Simulation summary

MACE-MPA-0 (machine-learned potential) gives a neutral copper vacancy (V_Cu) in AlCu2InO4 [R-3m] (32-atom cell, from the pure elements) an E_f of 0.8 eV.

r2SCAN predicts that a (010) slab of NbO4Ti [Cmmm] (6.8 Å film) has a γ_surf of 0.7 J m⁻².

PBEsol+D3 gives a (100) slab of β-gallia (6.0 Å film) an electron affinity (EA) of 4.9 eV. In experiments on it, the electron affinity is 4 eV (single crystal, (100) face, photoemission spectroscopy).

PBEsol predicts that Fe2Co2PtNi [P4/mmm] has a net spin moment of 1.7 Bohr magnetons per atom.

PBE predicts that a neutral tellurium antisite on the hafnium site (Te_Hf) in a sheet of Hf2S4Te2Zr (36-atom cell, from the pure elements) (remark: doubtful: it includes the strain energy of another functional's geometry) has an E_f of 4.6 eV.

PBEsol predicts that a (11-20) slab of AlAsGaN [P3m1] (5.3 Å film) has an IP of 5.0 eV.

LDA gives a (11-20) slab of ordered NaCl0.5Br0.5 [R-3m] (11.9 Å film) an electron affinity (EA) of 2.3 eV.

PBEsol gives Pb3Zn [Pm-3m] (remark: doubtful) a mean density of states in a window of roughly ±0.4 eV centred on EF of 0.512 states/eV per atom.

PBEsol gives BiHf2LiO6 [R3] an average electron effective mass of 0.62 m₀.

PBE gives CoFeRh2Sc2 [C2/m] (remark: doubtful) a net spin moment of 0.5 Bohr magnetons per atom.

WC gives substitutional arsenic on the oxygen site (As_O) in a sheet of magnesium metatitanate (1 in 18) a net μ_spin per cell of 1 μB and a highest spin moment of any atom of 0.291 μB.

r2SCAN+rVV10 predicts that a (100) slab of AlAs4Ga4P [I-4m2] (8.0 Å film) (remark: doubtful: it includes the strain energy of another functional's geometry) has a γ_surf of 0.9 J m⁻².